Calculated properties

crystal	space group	case	method	remark	theoretical band gap [eV]	measured
ordered AcLu<sub>2</sub>O<sub>4</sub>I<sub>0.5</sub>Br<sub>0.5</sub>	I4/mmm	-	hybrid DFT (HSE06)	-	2.89	-
ordered InBr<sub>0.8</sub>I<sub>0.2</sub>	C2/m	-	WC	-	0.93	-
hexagonal graphite (C)	-	-0.75% uniaxial strain along [1-100]	HISS	-	0.00	unstrained C (graphite, P63/mmc): band gap = 0.0 eV (0 K)
CoCsC<sub>4</sub>O<sub>4</sub>	I-4	-1.5% biaxial strain in the (001) plane, other dimensions held	DD-r2SCANH	-	6.64	-
C<sub>2</sub>H<sub>4</sub>O<sub>2</sub>SSe	Pc	at 4.5 GPa	rVV10	-	2.54	-
C<sub>6</sub>H<sub>8</sub>Al<sub>2</sub>O<sub>4</sub>	P-1	+2% uniaxial strain along [001]	evGW@r2SCAN	-	5.54	-
Ru<sub>2</sub>Ni<sub>4</sub>CoGe<sub>4</sub>	P3m1	-	DFT (LDA)	-	0.00	-
ordered Zr<sub>0.75</sub>Ti<sub>0.25</sub>Se<sub>0.5</sub>Te<sub>1.5</sub>	P2/m	-	hybrid DFT (HSE06)	-	0.00	-
Ni2Ir2GeSi	P4/mmm	-	DFT (r2SCAN)	-	0.00	-
Mo3S5Se	R3	-	hybrid DFT (HSE06)	-	1.15	-
Ge2O3	Pnma	-	hybrid DFT (HSE06)	-	4.04	-
PbZn4S3Te2	I4/mmm	on the lattice of PbCd4S3Te2	DFT (r2SCAN)	-	0.00	-
GaAuNa<sub>2</sub>F<sub>6</sub>	C2/m	+0.5% biaxial strain in the (100) plane	SOGGA11	-	3.62	-
LaYZn2Ga2	P-3m1	on the lattice of SrYZn2Ga2	DFT (PBEsol)	-	0.00	-
LiNaGeTeO<sub>6</sub>	R3	-1% biaxial strain in the (0001) plane	DFT (r2SCAN)	-	4.14	-
Sn<sub>3</sub>HfO<sub>8</sub>	P1	on the lattice of HfZr3O8	WC	doubtful: this method may have relaxed the cell to another structure than the given one	1.59	-
Zr3Nb2Se10	C2/m	-	HSE06+D3(BJ)	-	0.00	-
C14H8ClNO2	P212121	at 1.5 GPa	DFT (LDA)	-	1.65	-
Zr4N2O5	I4cm	+2% biaxial strain in the (110) plane, other dimensions held	DD-r2SCANH	-	3.93	-
AlRuBi<sub>2</sub>O<sub>6</sub>	R-3	-	HSEsol	-	0.00	-
Cd<sub>5</sub>IrFe<sub>4</sub>	P4/mmm	-	DFT (r2SCAN)	-	0.00	-
CrMnAs2	Pmn21	-	DFT (PBEsol)	-	0.00	-
Ni<sub>4</sub>PdCoFe<sub>2</sub>	P4/mmm	on the lattice of Fe2PtPdNi4	DFT (PBEsol)	-	0.00	-
AlCd<sub>4</sub>Hf<sub>5</sub>	P4/mmm	+1% biaxial strain in the (001) plane	hybrid DFT (HSE06)	-	0.00	-
zinc-blende MgTe	-	-	hybrid DFT (HSE06)	-	3.25	band gap = 3.6 eV
ordered Si<sub>0.25</sub>Ge<sub>0.75</sub>	P3m1	+3% biaxial strain in the (0001) plane	HSEsol	-	0.27	-
Sc4SnSe3	Cmmm	-	hybrid DFT (HSE06)	-	0.00	-
Ni<sub>2</sub>Sc<sub>3</sub>Mg	P4/mmm	-	DFT (LDA)	-	0.00	-
V2Re2Se5Te3	P3m1	-	rev-vdW-DF2	-	0.00	-
SnHfGe<sub>2</sub>O<sub>8</sub>	C2/m	-	revTPSS	-	2.04	-
CaIr2Ga2	P4/mbm	-	WC	-	0.00	-
hexagonal WC	-	+2.4% uniaxial strain along [1-100]	HSEsol	-	0.00	unstrained WC (P-6m2): band gap = 0 eV (a metal, no gap)